At the SevenNet-l3i5 (machine-learned potential) level, AuNb6Ni [Pm-3] shows a bulk modulus of 190 GPa.

According to GGA-PBEsol, GeMnRhTi [F-43m] (remark: without LO-TO splitting) has a top optical phonon of 261 cm-1.

At the HSE level, AsGa4PSb2 [Amm2] (at p = 1 GPa) shows a lattice constant a of 4.115 Å, a lattice constant b of 8.229 Å, a lattice constant c of 11.67 Å, a density of 5.279 g/cm³, a mean distance to the nearest neighbour of 2.473 Å and a shortest distance from Ga to its first shell of neighbours of 2.414 Å.

At the MACE-MPA-0 (machine-learned potential) level, CaO4SnSr [Cmcm] shows an energy of formation of -2.50 eV/atom.

According to PET-MAD-S 1.6 (machine-learned potential), cubic Mg2Si (+2.4% strain along the [111] axis, no transverse cell relaxation) has an energy relative to the unstrained cell of 4.533 meV/atom and a uniaxial stress, positive in tension of 2.747 GPa.

At the PBEsol0 level, β-InSe ((0001)-plane biaxial strain: +2%) shows a theoretical smallest direct gap of 1.242 eV. Experiment gives unstrained InSe (P63/mmc) a band gap of 1.27 eV (300 K, optical absorption).

According to PET-OMAD-S+D3(BJ) (machine-learned potential), Ga4Se3Te [P63mc] (+1.5% strain along the [1-100] axis, no transverse cell relaxation) has an energy relative to the unstrained cell of 1.471 meV/atom and a uniaxial stress, positive in tension of 1.276 GPa.

According to LDA+U, Cl3FeRb [Pm-3m] (-0.75% uniaxial strain parallel to [001]) has a net moment of 0.00 μB/atom.